MACE-MPA-0+D3(BJ) (machine-learned potential) gives Hf2ZrSSe5 (P3m1) (+0.8% biaxial strain in the (0001) plane) a volume of 24.1 Å³/atom.
PET-MAD-S 1.6 (machine-learned potential) gives Hf1 Si8 Ti3 (C222) a volume of 14.5 Å³/atom.
DFT (PBEsol) gives Au3 Pd3 Sn2 (Pmm2) a volume of 17.0 Å³/atom.
r²SCAN+rVV10 predicts that B2 CoTi (Pm-3m) has a volume of 13.2 Å³/atom.
DFT (PBEsol) predicts that MoHfCN (P4/mmm) has a volume of 10.9 Å³/atom.
MACE-MPA-0 (machine-learned potential) predicts that Co1 Ni1 Si2 Ti2 (Amm2) has a volume of 13.1 Å³/atom.
DFT (LDA) predicts that Mg4GeSiO8 (P3m1) (+1.5% biaxial strain in the (0001) plane) has a volume of 10.7 Å³/atom.
PET-OMat-S (machine-learned potential) gives Al4 As1 Ga4 N7 (Pm) (+0.8% [100] uniaxial strain) a volume of 12.5 Å³/atom.
DFT (LDA) gives hcp Ru (P63/mmc) (-1% biaxial strain in the (0001) plane) a volume of 13.0 Å³/atom. In the lab, unstrained Ru (P63/mmc) shows a volume of 13.55 Å³/atom (diffraction).
DFT (PBE) predicts that Ga8 Lu2 Pd1 (P4/mmm) has a volume of 18.6 Å³/atom.
RPBE predicts that Bi1 Cu3 (Fm-3m) has a volume of 17.2 Å³/atom.
DFT (PBEsol) gives Y5Ni2Bi (I4/mcm) (+2.4% biaxial strain in the (001) plane) a volume of 24.5 Å³/atom.
PET-OMat-S (machine-learned potential) gives GeSiS2Se2 (C2) (-0.5% uniaxial strain along [001]) (remark: doubtful: it relaxed to a cell whose proportions differ from the given one's by over 8%) a volume of 26.6 Å³/atom.
MACE-MPA-0 (machine-learned potential) gives Al2 Ga1 Lu1 O6 (R3) a volume of 10.1 Å³/atom.
DFT (PBE) predicts that Co1 Fe1 Ge1 V1 (F-43m) (-1.5% [111] uniaxial strain) has a volume of 11.9 Å³/atom.
PET-OMAD-S (machine-learned potential) predicts that Hf1 O4 Zr1 (P-4m2) ((001) biaxial strain, ε = -1.2%) has a volume of 10.8 Å³/atom.
PET-OMAD-S+D3(BJ) (machine-learned potential) gives Cs2Ni3P2I2 (Fmm2) (at 2 GPa) (remark: doubtful: it relaxed to a cell whose proportions differ from the given one's by over 8%) a volume of 23.4 Å³/atom.
CHGNet 0.3.0 (machine-learned potential) predicts that α-MoSi2 (I4/mmm) has a volume of 13.6 Å³/atom. Experiment gives it a volume of 13.42 Å³/atom (diffraction).
PET-OMat-S+D3(BJ) (machine-learned potential) gives fluorite CdF2 (Fm-3m) (+1.6% biaxial strain in the (111) plane) a volume of 13.7 Å³/atom. Experiment gives unstrained CdF2 (Fm-3m) a volume of 13.03 Å³/atom (diffraction).
PET-MAD-S 1.6 (machine-learned potential) gives LaIr3Si2 (P6/mmm) a volume of 16.9 Å³/atom.
PBE+D3(BJ) predicts that Mo1 Re1 S2 Te2 (P3m1) (-1.6% [0001] uniaxial strain) has a volume of 19.8 Å³/atom.
DFT (PBE) predicts that parascandolaite (KMgF3) has a volume of 13.3 Å³/atom. Experiment gives KMgF3 (Pm-3m) a volume of 12.70 Å³/atom (diffraction).
DFT (PBE) gives Cu2 Hf1 Mg1 O4 (P-3m1) a volume of 13.2 Å³/atom.
DFT (PBE) gives Cd1 Te4 Zn3 (P3m1) (+0.5% [0001] uniaxial strain) a volume of 31.0 Å³/atom.